Computed values

bismuth manganite [Cc] by HSE06 hybrid DFT => calculated E$_{gap}$ 0.33 eV; vs observed: BiMnO3 (monoclinic distorted perovskite, C2/c): band gap 0.9 eV (powder, soft X-ray emission and absorption)
CaRh$_{2}$Ga$_{2}$ [P4/mbm] by r2SCAN meta-GGA => reflection dip wavelength λ$_{dip}$ 460 nm, reflectance at the dip minimum 41 %
SrFeRuO$_{6}$ [P312] by r²SCAN+U => B/G ratio 2.28, speed of longitudinal sound waves 5.91 km/s, shear wave velocity 3.11 km/s, Debye velocity 3.48 km/s, θ$_{D}$ 439 K, minimal lattice thermal conductivity (k$_{min}$) 1.2 W/m·K
Hf$_{2}$Se$_{3}$ [C2/m] by r2SCAN meta-GGA => ε$_{2}$^inter(0.5 eV) 6.1, ε$_{2}$^inter(0.75 eV) 10, ε$_{2}$^inter(1 eV) 21, ε$_{2}$^inter(1.25 eV) 19, ε$_{2}$^inter(1.5 eV) 10, ε$_{2}$^inter(2 eV) 4.6
La$_{3}$Mg$_{3}$Pt$_{2}$Au [P$\bar{6}$2m] by r2SCAN meta-GGA => La 5d contribution to N(E$_{F}$) in states per eV per La atom 1.15, La 4f contribution to N(E$_{F}$) in states per eV per La atom 0.14, Pt 5d contribution to N(E$_{F}$) in states per eV per Pt atom 0.15, Au 5d contribution to N(E$_{F}$) in states per eV per Au atom 0.058
Mn$_{2}$CrGa [P4/mmm] by r2SCAN meta-GGA => ρλ product along the least favorable axis 16.6 ×10⁻¹⁶ Ω m², spin polarization of the current 27 %
CaBi$_{7}$Ti$_{6}$O$_{24}$ [P1] by r2SCAN meta-GGA => conduction-band effective mass at 21° from the a axis 2.5 mₑ, m$_{e}$* at 21° from b 3.3 mₑ
Tl2UI2Br4 [C2/m] by r²SCAN+U => EFG V$_{zz}$ (Tl) -4.92 ×10²¹ V/m², electric field gradient asymmetry η at the thallium nucleus 0.48, EFG V$_{zz}$ (I) 9.13 ×10²¹ V/m², electric field gradient asymmetry η at the iodine nucleus 0.22, magnitude of the I quadrupole coupling constant 152 MHz, highest NQR transition frequency for I 45.1 MHz